wurtzite GaN (P63mc) by r²SCAN → ΔH<sub>f</sub> -0.64 eV per atom; vs experimental value: formation enthalpy = -130 kJ/mol (a quantity whose measured values have been debated)